Computed values

When monoclinic B2O7Sn2 (#12) is calculated with HSE06, the calculated minimum direct band gap is 4.09 eV and the calculated SOC-corrected band gap is 3.96 eV.

We ran a learned potential, on a structure that the potential relaxed and DFT didn't on trigonal Cu7In2Sb2Sn4 (#164) and found that its mean atomic volume of the structure optimised with a machine-learned potential and not with DFT is 19.07 A^3/atom, its energy of formation ΔEf from a machine-learned interatomic potential at the geometry optimized with that potential rather than DFT is -0.008 eV per atom and its ML-potential decomposition energy (negative if stable, structure relaxed by the potential and not by DFT) is 82 meV atom⁻¹.

When triclinic BCa7Fe8O48Te8 (#1) is calculated with r2SCAN+U (remark: the magnetic order is undecided), the maximum local magnetic moment is 3.99 μB, the magnetisation μ0M is 0.42 T and the E(lowest non-FM order) − E(FM) is 1 meV per magnetic atom.

When orthorhombic GeLi2Se3 (#36) (start: r²SCAN) is calculated with G₀W₀@r2SCAN, the G0W0-corrected r2SCAN minimum direct band gap is 3.36 eV and the energy difference between the lowest direct and fundamental quasiparticle gaps (G₀W₀, r²SCAN starting point) is 0.22 eV.

We ran r2SCAN on monoclinic CuO8P2V (#11) and found that its theoretical density is 3.75 g/cc, its decomposition energy (negative if stable) is 35 meV atom⁻¹ and its cohesive energy (E_coh) is 5.32 eV per atom.

We ran HSE06+D3 on triclinic AsP3S6 (#2) and found that its calculated minimum direct band gap is 2.99 eV, its calculated SOC-corrected band gap is 2.93 eV, its theoretical density is 2.81 g/cc and its decomposition energy (negative if stable) is 28 meV atom⁻¹.

We ran r2SCAN+rVV10 on trigonal In19P14Te7 (#157) and found that its V/N is 28.4 A^3/atom.

When Li2NdCuOSeS (P4/nmm) is calculated with r2SCAN+rVV10, the theoretical density is 5.03 g/cc and the decomposition energy (negative if stable) is 38 meV atom⁻¹.

We ran r2SCAN+U+rVV10 on monoclinic F12GeV2 (#4) and found that its formation enthalpy is -2.81 eV per atom.

We ran r2SCAN on monoclinic FNa3O12Sb2Te2 (#8) and found that its magnetic moment per atom is 0.00 μB per atom.

When tetragonal BeCuP (#129) is calculated with r2SCAN, the bulk elastic modulus is 123 GPa.

When monoclinic Bi7N8O32Ru (#3) is calculated with r2SCAN+rVV10, the decomposition energy (negative if stable) is 67 meV atom⁻¹.

When orthorhombic CoSn3 (#65) is calculated with r2SCAN, the magnetic moment per atom is 0.35 μB per atom.

When FeRh2S4 (Fd-3m) is calculated with r2SCAN+rVV10, the formation enthalpy is -0.60 eV per atom.

We ran r2SCAN on orthorhombic KO3V (#60) and found that its V/N is 17.0 A^3/atom. Experiment gives KO3V (Pbcm) a volume of 15.87 Å³/atom (diffraction).

When rhombohedral CaPtTe8Y8 (#148) is calculated with r2SCAN+rVV10, the theoretical density is 6.22 g/cc, the decomposition energy (negative if stable) is 11 meV atom⁻¹, the cohesive energy (E_coh) is 5.12 eV per atom and the density of states at the Fermi energy is 0.35 per eV per atom.